First-principles data

crystal  space group  case  theory  result  observed
L21 InPd2Mn  -  -  rVV10  lowest zone-centre optic mode frequency (negative when imaginary) 111.7 cm-1  -
ZnN2F2  C2/m  at 1 GPa  PBEsol+D3  lowest zone-centre optic mode frequency (negative when imaginary) 83.86 cm-1  -
NbAsS  #71  -  PET-MAD-S 1.6 (machine-learned potential)  lowest zone-centre optic mode frequency (negative when imaginary) 111.9 cm-1  -
Ge6S2Se3Te  #12  -  PET-OMat-S (machine-learned potential)  lowest zone-centre optic mode frequency (negative when imaginary) -82.91 cm-1  -
W4La2SiGe3C2  #107  +0.8% uniaxial strain along [110]  r2SCAN meta-GGA  lowest zone-centre optic mode frequency (negative when imaginary) 52.29 cm-1  -
ZrNbGe2As2  #99  -  MACE-MPA-0 (machine-learned potential)  lowest zone-centre optic mode frequency (negative when imaginary) 106.3 cm-1  -
MgHgTe2  P-4m2  +1% biaxial strain in the (001) plane, other dimensions held  B3LYP+SOC  lowest zone-centre optic mode frequency (negative when imaginary) 37.14 cm-1  -
La3In2Al  P-3m1  -  MACE-MPA-0 (machine-learned potential)  lowest zone-centre optic mode frequency (negative when imaginary) 54.27 cm-1  -
BiAu3Na2KSb  #160  -  DFT (PBEsol)  lowest zone-centre optic mode frequency (negative when imaginary) 40.65 cm-1  -
Al2AuTi  #123  -  DFT (PBEsol)  lowest zone-centre optic mode frequency (negative when imaginary) 132.7 cm-1  -
HfTi3Mo2Pt2  I4mm  -  r2SCAN meta-GGA  lowest zone-centre optic mode frequency (negative when imaginary) 68.96 cm-1  -
zircon-type hafnium silicate  -  +1% biaxial strain in the (100) plane  DFT (PBEsol)  lowest zone-centre optic mode frequency (negative when imaginary) 146.1 cm-1; average κ_L at 300 K 16.56 W/m-K; basal-plane (⊥ c) lattice thermal conductivity at T = 300 K 16.16 W/m-K; κ_ph ∥ c at 300 K 17.38 W/m-K; directionally averaged lattice thermal conductivity at 300 K without isotope scattering 16.66 W/m-K  unstrained HfSiO4 (I41/amd): thermal conductivity 13.3 W/(m K) (polycrystal, 97.6% dense, 303 K, laser flash and hot disk), thermal conductivity 11 W/(m K) (polycrystal, 295 K)
PbGe2Te3  #8  -  PET-OMat-S (machine-learned potential)  lowest zone-centre optic mode frequency (negative when imaginary) 48.54 cm-1  -
SnLiBr3  #11  -  r2SCAN meta-GGA  lowest zone-centre optic mode frequency (negative when imaginary) 26.27 cm-1; orientationally averaged electronic relative permittivity ε_r,∞ 3.852; directionally averaged long-wavelength refractive index 1.963  -
monocalcium aluminate  #11  +1.6% biaxial strain in the (001) plane, other dimensions held  SevenNet-0 (machine-learned potential)  lowest zone-centre optic mode frequency (negative when imaginary) 113.6 cm-1  -
In2Ir3Zr2  #166  -  HSE06 hybrid DFT  lowest zone-centre optic mode frequency (negative when imaginary) 77.31 cm-1  -